Thermal expansion at 300 K: theory against experiment

η2-CuAl (C2/m)
- calculated, r2SCAN: 13 10⁻⁶/K
- measured: 11.9 10⁻⁶/K

scheelite-type PbWO4
- calculated, PBEsol: 14.25 10⁻⁶/K
- calculated, PET-OMAD-S (machine-learned potential): 15.28 10⁻⁶/K
- measured: 26.8 10⁻⁶/K (PbWO4-I, scheelite type, along c, 300 to 450 K)
- measured: 10 10⁻⁶/K (single crystal, along a, 293 to 1073 K)
- measured: 19.73 10⁻⁶/K (scheelite, along c, 303 K, X-ray powder diffraction)

calcite-type FeBO3
- calculated, a learned potential, quasi-harmonic to first order, on a structure that the potential relaxed and DFT didn't: 5.5 10⁻⁶/K
- calculated, r2SCAN+U: 6.5 10⁻⁶/K
- calculated, r2SCAN+U, quasi-harmonic to first order: 6.3 10⁻⁶/K
- measured: 8 10⁻⁶/K (powder, 295 to 903 K, high-temperature X-ray diffraction)

beta-Ga2O3
- calculated, r2SCAN: 5.2 10⁻⁶/K
- calculated, first-order quasi-harmonic phonons in HSE06 (with r2SCAN's k-mesh correction): 5.2 10⁻⁶/K
- calculated, PBEsol, quasi-harmonic to first order: 5.5 10⁻⁶/K
- calculated, fully quasi-harmonic phonons in HSE06 (with r2SCAN's k-mesh correction): 5.3 10⁻⁶/K
- calculated, PBEsol: 5.08 10⁻⁶/K
- calculated, r2SCAN, quasi-harmonic to first order: 5.1 10⁻⁶/K
- calculated, PET-OMAD-S (machine-learned potential): 5.904 10⁻⁶/K
- measured: 7 10⁻⁶/K
- measured: 3.65 10⁻⁶/K (295 K, powder X-ray diffraction)

orthorhombic CaZrO3
- calculated, a learned potential, quasi-harmonic to first order, on a structure that the potential relaxed and DFT didn't: 7.9 10⁻⁶/K
- calculated, r2SCAN, quasi-harmonic to first order: 8.4 10⁻⁶/K
- calculated, r2SCAN: 8.4 10⁻⁶/K
- measured: 10.3 10⁻⁶/K
- measured: 10.4 10⁻⁶/K (298 to 1675 K, high-temperature X-ray diffraction)

epsilon-TaN (P-62m)
- calculated, r2SCAN, quasi-harmonic to first order: 4.1 10⁻⁶/K
- calculated, r2SCAN: 4.1 10⁻⁶/K
- calculated, fully quasi-harmonic phonons in HSE06 (with r2SCAN's k-mesh correction): 3.9 10⁻⁶/K
- calculated, first-order quasi-harmonic phonons in HSE06 (with r2SCAN's k-mesh correction): 3.8 10⁻⁶/K
- measured: 3.2 10⁻⁶/K (ε, hexagonal)

scheelite-type NaO4I (I41/a)
- calculated, PBEsol: 36.13 10⁻⁶/K
- measured: 49.43 10⁻⁶/K (powder, along c, 273 K, lattice parameters against temperature)
- measured: 36.57 10⁻⁶/K (powder, along a, 273 K, lattice parameters against temperature)
- measured: 38.17 10⁻⁶/K (scheelite, in the basal plane, 303 K, X-ray powder diffraction)
- measured: 54.87 10⁻⁶/K (scheelite, along c, 303 K, X-ray powder diffraction)

rhombohedral LaAlO3 (R-3c)
- calculated, r2SCAN: 8 10⁻⁶/K
- measured: 10 10⁻⁶/K (pseudocubic perovskite, single crystal)